First-principles data

DFT-r2SCAN predicts that CsAgO (I4/mmm, tetragonal) has a mean atomic volume of 27.2 Å^3/atom. As measured, it has a volume of 26.96 Å³/atom (diffraction). r²SCAN+rVV10 gives TlInO<sub>2</sub>Cl<sub>2</sub> (P2/c, monoclinic) a mean atomic volume of 20.1 Å^3/atom. r²SCAN+rVV10 gives ordered GeSe<sub>0.5</sub>S<sub>0.5</sub> (R3m, rhombohedral) a mean atomic volume of 22.4 Å^3/atom. DFT-PBE gives Cr<sub>2</sub>F<sub>5</sub> (chromium(II,III) fluoride) (Fmmm, orthorhombic) a mean atomic volume of 16.4 Å^3/atom. As measured, Cr2F5 (C2/c) has a volume of 12.87 Å³/atom (diffraction). r²SCAN+U predicts that usovite-type Ba<sub>2</sub>CaCuFe<sub>2</sub>F<sub>14</sub> has a mean atomic volume of 13.7 Å^3/atom. As measured, Ba2CaCuFe2F14 (C2/c) has a volume of 13.65 Å³/atom (diffraction). DFT-r2SCAN predicts that Be4Al5Mo3O16 (Pm) has a mean atomic volume of 9.1 Å^3/atom. PBE+U predicts that LiMn<sub>2</sub>Cr<sub>3</sub>O<sub>8</sub> (R3m, rhombohedral) has a mean atomic volume of 10.8 Å^3/atom. DFT-r2SCAN gives Rb<sub>2</sub>SeCl<sub>2</sub>F<sub>4</sub> (I4/mmm, tetragonal) a mean atomic volume of 25.3 Å^3/atom. r²SCAN+U gives CoMnO<sub>3</sub>(OH) (Pm, monoclinic) a mean atomic volume of 8.0 Å^3/atom. r²SCAN+U predicts that trigonal AlCrO6Sb (P312, no. 149) has a mean atomic volume of 9.7 Å^3/atom. DFT-r2SCAN gives Rh9H (I4/mmm) a mean atomic volume of 12.6 Å^3/atom. DFT-PBE gives MgAl<sub>2</sub>B<sub>6</sub> (P6/mmm, hexagonal) (spin polarisation off) a mean atomic volume of 8.8 Å^3/atom. DFT-r2SCAN gives LiMnP (P4<sub>2</sub>22, tetragonal) a mean atomic volume of 16.1 Å^3/atom. DFT-r2SCAN gives Zn2Ru5Se10S2 (Pca21) a mean atomic volume of 18.0 Å^3/atom. DFT-PBE gives NbO (P-6m2) a mean atomic volume of 11.3 Å^3/atom. As measured, NbO (Pm-3m) has a volume of 12.44 Å³/atom (diffraction). DFT-r2SCAN predicts that BP<sub>3</sub>N<sub>6</sub> (P1, triclinic) has a mean atomic volume of 9.9 Å^3/atom. HSE06+D3 predicts that SrGeOTeS (P2<sub>1</sub>2<sub>1</sub>2<sub>1</sub>, orthorhombic) has a mean atomic volume of 23.2 Å^3/atom. r²SCAN+rVV10 gives Pb<sub>5</sub>(AsO<sub>4</sub>)<sub>3</sub>Cl (P6<sub>3</sub>/m, hexagonal) a mean atomic volume of 15.9 Å^3/atom. In the lab, Pb5(AsO4)3Cl (P63/m) shows a volume of 15.95 Å³/atom (diffraction). DFT-PBE predicts that Ba<sub>3</sub>CrTe<sub>4</sub>Br (I4/mcm, tetragonal) has a mean atomic volume of 36.4 Å^3/atom. r²SCAN+rVV10 predicts that KBi<sub>2</sub>CuS<sub>4</sub> (Cmc2<sub>1</sub>, orthorhombic) has a mean atomic volume of 24.2 Å^3/atom. Experimentally, it has a volume of 24.71 Å³/atom (diffraction). r²SCAN+rVV10 predicts that K2SrY2Se5 (P2/m) has a mean atomic volume of 29.1 Å^3/atom. r²SCAN+rVV10 gives HgSb<sub>2</sub>O<sub>6</sub> (P-31m, trigonal) a mean atomic volume of 13.1 Å^3/atom. DFT-r2SCAN predicts that Ni<sub>3</sub>FeS<sub>4</sub> (P-3m1, trigonal) has a mean atomic volume of 14.3 Å^3/atom. DFT-r2SCAN gives normal spinel magnesium orthostannate (Fd-3m, cubic) a mean atomic volume of 11.2 Å^3/atom. DFT-r2SCAN predicts that Yb<sub>2</sub>Sn (P6<sub>3</sub>/mmc, hexagonal) has a mean atomic volume of 28.0 Å^3/atom. Experiment gives Yb2Sn (P63/mmc) a volume of 29.41 Å³/atom (diffraction). DFT-PBE gives CdTe (cadmium telluride) (I4/m, tetragonal) a mean atomic volume of 43.1 Å^3/atom. Experimentally, CdTe (F-43m) has a volume of 34.01 Å³/atom (diffraction). r²SCAN+rVV10 predicts that TlY(CN2)2 (P-3m1) has a mean atomic volume of 16.1 Å^3/atom. DFT-r2SCAN predicts that Ra2AcPaO6 (C2/m) has a mean atomic volume of 19.1 Å^3/atom. r²SCAN+rVV10 gives Ta<sub>2</sub>BS<sub>2</sub> (P-3m1, trigonal) a mean atomic volume of 16.5 Å^3/atom. DFT-r2SCAN gives LiZnN (F-43m) a mean atomic volume of 9.6 Å^3/atom. Measurements on LiZnN (F-43m) find a volume of 9.67 Å³/atom (diffraction). DFT-r2SCAN predicts that TlNbS<sub>3</sub> (Cmc2<sub>1</sub>, orthorhombic) has a mean atomic volume of 25.3 Å^3/atom. DFT-r2SCAN predicts that Cu(OH)F (copper hydroxide fluoride) (Pna2<sub>1</sub>, orthorhombic) has a mean atomic volume of 8.9 Å^3/atom. Experiment gives Cu(OH)F (P21/c) a volume of 9.87 Å³/atom (diffraction).